At the r²SCAN level, olivine-type CaYGaO4 shows a bulk modulus of 129 GPa. According to r²SCAN, La2Pd4GaGe3 [No. 115] has a bulk modulus of 116 GPa. At the r2SCAN+rVV10 level, CoSc7Br12 [R-3] shows a bulk modulus of 29 GPa. At the r²SCAN level, NZP-type BaZr4(PO4)6 shows a bulk modulus of 61 GPa. According to r²SCAN, Gd2Ti2O7 [Fd-3m] has a bulk modulus of 202 GPa. Measurements on it find a bulk modulus of 176 GPa (high-pressure X-ray diffraction). At the r²SCAN level, Hf6Pd7Ga16 [No. 225] shows a bulk modulus of 136 GPa. At the r²SCAN level, Y4NiRu3 [No. 139] shows a bulk modulus of 109 GPa. At the r²SCAN level, NaSn2 [No. 12] shows a bulk modulus of 30 GPa. At the r²SCAN level, Ru2GeP [No. 14] shows a bulk modulus of 216 GPa. According to r²SCAN, BaMgGe2 [Pnma] has a bulk modulus of 45 GPa. According to r2SCAN+rVV10, Ba2MgHfS5 [Cmc21] has a bulk modulus of 48 GPa. At the r²SCAN level, ScZr4 [No. 74] shows a bulk modulus of 85 GPa.